When Ag3Sn4 (R-3m) is calculated with SevenNet-l3i5 (machine-learned potential), the mean atomic volume is 25 Å^3/atom.
We ran HSE06 on SiC2N4 (Pn-3m) (at 1 GPa) and found that its calculated bandgap is 5.6 eV.
We ran r2SCAN on nickel tungsten fluoride (NiWF6) (R-3) (remark: doubtful) and found that its hole effective mass (harmonic mean over directions) is 2.869 m_e.
When intermetallic V2MoMn (F-43m) is calculated with r2SCAN, the density ρ is 8.079 g/cm^3, the average nearest-neighbor distance is 2.565 Å, the lattice parameter a is 5.923 Å and the average Mn-site bond length (8 nearest neighbors) is 2.565 Å.
When scandium cobalt boride (ScCo3B2) (P6/mmm) (+1% strain applied along the [11-20] axis) is calculated with TM, the density of states N(E) averaged over approximately EF ± 0.2 eV is 0.532 states/eV per atom, the strain energy is 0.960 meV per atom and the stress along the uniaxial loading direction (positive for tension) is 2.974 GPa.
When lanthanum scandium oxide (LaScO3) (P2_1/m) is calculated with r2SCAN (remark: without LO-TO splitting), the ω_max(Γ) is 609 cm-1.
We ran r2SCAN+SOC on Ti2Sn (P63/mmc) (at 4 GPa) and found that its mean atomic volume is 18 Å^3/atom. Experimentally, Ti2Sn (P63/mmc) at ambient pressure has a volume of 17.81 Å³/atom (diffraction).
We ran GW (G0W0@r2SCAN) on magnesium cadmium zinc sulfide (MgCdZnS3) (R3m) and found that its calculated bandgap is 3.2 eV.
When intermetallic CaYZn2Ga4 (Amm2) is calculated with PBEsol, the calculated bandgap is 0.0 eV.
When Mg5S2Te3 (I-4m2) (shear strain of +5.4% between the [110] and [001] directions) is calculated with r2SCAN+D3(BJ), the strain energy is 5.499 meV per atom and the shear stress component is 1.167 GPa.
We ran HSE06 on BaLaI5 (C2/c) and found that its ΔEf is -1.9 eV per atom.
We ran mBEEF on Sc2Ag3 (I4/mmm) (at 5 GPa) and found that its mean atomic volume is 18 Å^3/atom.